Computed values

CoNS [Pca21] by r2SCAN meta-GGA → volume 10.0 Å³ per atom
orthorhombic NaIn4Br5 [Amm2] by r2SCAN+rVV10 → volume 29.8 Å³ per atom
tetragonal K2PdCl4 (potassium palladium(II) chloride) [P4/mmm] by HSE06+D3 → volume 27.7 Å³ per atom [experiment: volume = 28.77 Å³/atom (diffraction)]
tetragonal Rb2HgGeO4 [I-4] by r2SCANh → volume 17.9 Å³ per atom
FeSb2O3F2 [Cmcm] by r2SCAN+U → volume 17.0 Å³ per atom
MgNiSb [I4/mmm] by r2SCAN+rVV10 → volume 19.5 Å³ per atom
monoclinic RbAu2NbTe4 [P2], nonmagnetic calculation by HSE06 hybrid DFT → volume 37.4 Å³ per atom
EuZnSn [Imm2] by r2SCAN+rVV10 → volume 24.6 Å³ per atom
orthorhombic RbZnNiF6 [Imma] by r2SCAN+U → volume 14.4 Å³ per atom
tetragonal EuPb [P4/mmm] by r2SCAN+rVV10 → volume 30.4 Å³ per atom [experiment: volume = 31.31 Å³/atom (diffraction)]
triclinic BiB2O3F3 [P1] by HSE06 hybrid DFT → volume 13.4 Å³ per atom
Rb2CuRhCl6 [Fm-3m] by r2SCAN+rVV10 → volume 22.7 Å³ per atom